Simulation summary

crystal	space group	case	lab value	functional	result
SrMnBi2	I-4m2	+2.25% uniaxial strain along [110]	-	DFT-PBEsol	length of lattice vector a 4.553 angstrom; c lattice constant 22.11 angstrom; density 8.126 g/cm³; mean nearest-neighbour (NN) spacing 3.045 angstrom; shortest Mn–neighbor distance in the first coordination shell 2.787 angstrom; largest Mn–ligand distance in the first coordination shell 2.787 angstrom
CdCl₆Cs₂Pb	P4/mmm	-	-	DFT-PBEsol	length of lattice vector a 5.474 angstrom; c lattice constant 10.69 angstrom; density 4.138 g/cm³; mean nearest-neighbour (NN) spacing 2.859 angstrom
CaCu₂O₄Sr	I4/mmm	+1% biaxial strain in the (001) plane	-	DFT-PBE	length of lattice vector a 5.594 angstrom; c lattice constant 6.669 angstrom; density 5.073 g/cm³; mean nearest-neighbour (NN) spacing 2.130 angstrom; shortest O–neighbor distance in the first coordination shell 1.978 angstrom; largest O–ligand distance in the first coordination shell 1.978 angstrom
WMoN2	P3m1	+0.5% uniaxial strain along [11-20]	-	DFT-PBE	length of lattice vector a 2.939 angstrom; c lattice constant 6.348 angstrom; density 10.73 g/cm³; mean nearest-neighbour (NN) spacing 1.994 angstrom; shortest Mo–neighbor distance in the first coordination shell 2.003 angstrom; largest Mo–ligand distance in the first coordination shell 2.060 angstrom
wolframite-type zinc tungstate	-	-	a = 4.68, b = 5.712, c = 4.933 Å (wolframite, powder x-ray diffraction, on the paper's own axes), density = 7.872 g/cm³ (sanmartinite (wolframite type), 298 K, X-ray density, X-ray diffraction)	DFT-PBE	length of lattice vector a 4.739 angstrom; b 5.819 angstrom; c lattice constant 4.978 angstrom; density 7.579 g/cm³; mean nearest-neighbour (NN) spacing 1.893 angstrom; conventional unit-cell parameter β 90.88 deg
GaNaOTe	R3m	at 2 GPa	-	DFT (LDA)	length of lattice vector a 3.313 angstrom; c lattice constant 21.03 angstrom; density 5.889 g/cm³; mean nearest-neighbour (NN) spacing 2.384 angstrom; average nearest-neighbor distance at the 12-coordinate Na site 2.968 angstrom
FeB-type HfSi	Pnma	+2.4% biaxial strain in the (100) plane	HfSi (Pnma): a = 6.889, b = 3.772, c = 5.223 Å (diffraction, on the paper's own axes); unstrained HfSi (FeB type, Pnma): density = 10.27 g/cm³	DFT-PBEsol	length of lattice vector a 6.709 angstrom; b 3.856 angstrom; c lattice constant 5.335 angstrom; density 9.941 g/cm³; mean nearest-neighbour (NN) spacing 2.606 angstrom; shortest Si–neighbor distance in the first coordination shell 2.505 angstrom
CaSrTi2O6	P4/mmm	-	-	DFT-PBEsol	length of lattice vector a 5.479 angstrom; c lattice constant 3.873 angstrom; density 4.562 g/cm³; mean nearest-neighbour (NN) spacing 2.096 angstrom